Simulation summary

DFT (r2SCAN) predicts that a sulfur atom occupying a tellurium lattice site (next to 3 Cu and 1 Sn) in SnCu2Te3 [Cm, #8] (substituted fraction x = 1/15) has a lattice constant a of 7.430 Å, a lattice constant b of 12.88 Å, a lattice constant c of 4.327 Å, a mean distance from the doped site to its 4 nearest neighbours of 2.343 Å and a change in volume per atom of -2.284 %.
DFT (PBEsol) predicts that a slab cut parallel to the (001) plane of AgMg2Sr (thickness ≈ 13 Å) has a lattice constant a of 4.438 Å, a lattice constant b of 11.18 Å, a mean distance to the nearest neighbour of 2.911 Å and a height between the outermost atoms of 11.39 Å.
r2SCAN+rVV10 predicts that PtGeS2Se [C2/m] has a lattice constant a of 14.47 Å, a lattice constant b of 3.525 Å, a lattice constant c of 9.415 Å and a β of the conventional cell of 109.7 °.
DFT (r2SCAN) gives CaMg2PBi [P3m1, #156] a lattice constant a of 4.490 Å and a lattice constant c of 7.340 Å.
DFT (r2SCAN) predicts that Cu4SnSb [F-43m] has a lattice constant a of 7.214 Å.
r2SCAN+D3(BJ) gives a sulfur atom occupying an arsenic lattice site in As2Te3 [P-1, #2] (substituted fraction x = 1/18) a lattice constant a of 4.077 Å, a lattice constant b of 4.039 Å, a lattice constant c of 10.10 Å, a mean distance from the doped site to its 6 nearest neighbours of 3.063 Å and a change in volume per atom of 0.118 %.
DFT (r2SCAN) predicts that a titanium atom occupying a tantalum lattice site in AlCoIrTa [P4mm, #99] (substituted fraction x = 1/8) has a lattice constant a of 2.855 Å, a lattice constant c of 6.674 Å, a mean distance from the doped site to its 12 nearest neighbours of 2.757 Å and a change in volume per atom of -0.305 %.
hybrid DFT (HSE06) gives a bromine atom occupying an oxygen lattice site (next to 2 Sc and 1 Ta) in wolframite-type TaScO4 (substituted fraction x = 1/16) a lattice constant a of 4.861 Å, a lattice constant b of 5.762 Å, a lattice constant c of 5.268 Å, a mean distance from the doped site to its 3 nearest neighbours of 2.527 Å and a change in volume per atom of 5.698 %.
DFT (r2SCAN) gives Au substituting for Sn in BaSn3O4 [P-62c] (1 in 12) a lattice constant a of 7.784 Å, a lattice constant c of 6.166 Å, a mean distance from the doped site to its 3 nearest neighbours of 2.205 Å and a change in volume per atom of 2.267 %.
DFT (r2SCAN) gives InRh2La2 [P4/mbm, #127] a lattice constant a of 7.666 Å, a lattice constant c of 3.980 Å, a density of 8.497 g/cm³, a mean distance to the nearest neighbour of 2.907 Å and a shortest distance between two atoms of 2.889 Å.
DFT (PBEsol) predicts that Bi4SnS7 [Cm, #8] has a lattice constant a of 13.45 Å, a lattice constant b of 3.963 Å, a lattice constant c of 11.63 Å, a density of 6.509 g/cm³, a mean distance to the nearest neighbour of 2.754 Å and a β of the conventional cell of 103.9 °.
hybrid DFT (HSE06) predicts that RbZn2BO3Br2 [R32] has a lattice constant a of 4.994 Å and a lattice constant c of 29.81 Å. In experiments on it, a = 4.982, c = 29.2 Å (single crystal, 293 K, single-crystal X-ray diffraction).